Ge$_2$ScSbTe$_5$ [Cm], (010)-oriented surface, 11.9 Å film; PBE; calculated band gap 0.81 eV
ordered Sc$_{0.5}$In$_{0.5}$N, (110) slab, about 9 Å thick ({100} on the underlying cubic axes), with Y for the outermost Sc; PBE; calculated band gap 0.00 eV
ordered CsBr$_{0.5}$Cl$_{0.5}$ [R-3m], (11-20)-oriented surface, 7.5 Å film; LAK; calculated band gap 4.32 eV
MgGe$_3$O$_4$ [Amm2]; rVV10; calculated band gap 1.30 eV
ordered PbZr$_{0.5}$Ti$_{0.5}$O$_3$ [Pmm2]; RPBE (remark: doubtful: it relaxed to a cell whose proportions differ from the given one's by over 8%); calculated band gap 2.54 eV
Sc3B2Al3N8 [Pm]; HSE06; calculated band gap 3.21 eV
BiSb3Se2Te4 [Cm], (010) surface, 8.4 Å film; PBEsol; calculated band gap 0.74 eV
Ti$_3$CN$_2$ [C2/m], (100)-oriented surface, 9.0 Å film; LDA; calculated band gap 0.00 eV
WTiSe$_4$ [Pmma]; rev-vdW-DF2; calculated band gap 0.00 eV
Sn$_2$SiGe$_3$ [Cm], (010)-oriented surface, 8.5 Å film, hydrogen-capped; HSE06; calculated band gap 1.63 eV
Ca4SeS3O12 [Pm]; PBE; calculated band gap 4.01 eV
ordered Sb$_2$Se$_{1.5}$S$_{0.5}$Te [Pm]; PBE+D3(BJ); calculated band gap 0.30 eV
InGaSe$_3$ [R3m], isolated sheet, 2 layers; r2SCAN+rVV10; calculated band gap 0.00 eV
ordered InBr$_{0.5}$I$_{0.5}$ [C2/m]; PBE; calculated band gap 0.88 eV
ordered AlP$_{0.2}$As$_{0.8}$ [R3m], (11-20)-oriented surface, 6.0 Å film; PBEsol; calculated band gap 0.25 eV
β-Ag$_2$Se, (001)-oriented surface, 15.4 Å film; PBE; calculated band gap 0.00 eV [measured: bulk Ag2Se (P212121): band gap 0.08 eV (293 K)]
ordered AlP$_{0.5}$As$_{0.5}$ [R-3m], (11-20)-oriented surface, 9.1 Å film; PBE; calculated band gap 0.00 eV
rutile TiO$_2$, (101)-oriented surface, 5.0 Å film; LDA; calculated band gap 2.42 eV [measured: bulk TiO2 (rutile, P42/mnm): band gap 3.0 eV (bulk)]
YLuSc$_2$O$_6$ [R3]; HSE06; calculated band gap 6.25 eV
CaBe$_2$As$_2$ [P-3m1]; HSE06@PBE; calculated band gap 1.37 eV
AlAs; GW (G0W0 from PBE); calculated band gap 1.94 eV [measured: band gap 2.2 eV (zinc blende, 300 K)]
half-Heusler TaFeSb, (110)-oriented surface, 10.5 Å film; SCAN (remark: doubtful); calculated band gap 0.00 eV [measured: bulk TaFeSb (F-43m): band gap 0.53 eV (room-temperature FTIR reflectance)]
PbSb2O6-type CaSb$_2$O$_6$ [P-31m], (11-20)-oriented surface, 5.3 Å film; HSE06@PBE; calculated band gap 3.59 eV [measured: bulk CaSb2O6 (layered structure, P-31m): band gap 3.6 eV]
hcp Au [P63/mmc], (10-10) surface, 15.1 Å film; PBE; calculated band gap 0.00 eV [measured: bulk Au (Fm-3m): band gap 0 eV (a metal, no gap)]
BaHfTe$_3$ [Pnma]; PBE; calculated band gap 0.23 eV
IrPtCoAl$_3$ [P4mm], (110)-oriented surface, 6.1 Å film; PBEsol; calculated band gap 0.00 eV
CuAu-ordered Ga$_{0.5}$Al$_{0.5}$As; HSE06@PBE; calculated band gap 1.77 eV
ordered Hf$_{0.5}$Zr$_{0.5}$O$_2$ [P2$_1$], (100)-oriented surface, 15.1 Å film; PBEsol; calculated band gap 3.46 eV
ilmenite-type MgGeO$_3$ [R-3], (0001)-oriented surface, 18.6 Å film; HSE06@PBE; calculated band gap 5.32 eV [measured: bulk MgGeO3 (Pbca): optical gap 5.68 eV (polycrystal, 295 K, diffuse reflectance)]
ZrCl [R-3m]; PBE+D3(BJ); calculated band gap 0.00 eV
Al$_2$S$_3$ [R-3c], (0001)-oriented surface, 10.9 Å film; WC; calculated band gap 1.27 eV [measured: bulk Al2S3 (P61): band gap 4.1 eV]
CoNiSi$_2$ [Pmm2], (110)-oriented surface, 6.5 Å film; r2SCAN; calculated band gap 0.00 eV